With r2SCAN+D4, we obtain for (C4H8S2)(Br2) (space group P-1) a volume of 13.1 Å³/atom.

With DFT-r2SCAN, we obtain for Cu2InGaTe4 (space group I-4) a volume of 28.8 Å³/atom.

Calculations on KLa2FeO4 (space group P-3m1) with DFT-r2SCAN yield a volume of 18.4 Å³/atom.

Calculations on PaRhP (space group P6_3/mmc) with r2SCAN+rVV10 yield a volume of 18.2 Å³/atom.

With DFT-r2SCAN, we obtain for CoCu2Be2 (space group P4/mmm) a volume of 9.5 Å³/atom.

With DFT-r2SCAN, we obtain for LiBe2BO4 (space group Pc) a volume of 7.0 Å³/atom.

Calculations on Li3FeF6 (space group R-3) with r2SCAN+rVV10 yield a volume of 10.2 Å³/atom.

With HSEsol, we obtain for CuScS2 (space group I-42d) a volume of 20.6 Å³/atom. Experiment gives CuScS2 (P3m1) a volume of 18.40 Å³/atom (diffraction).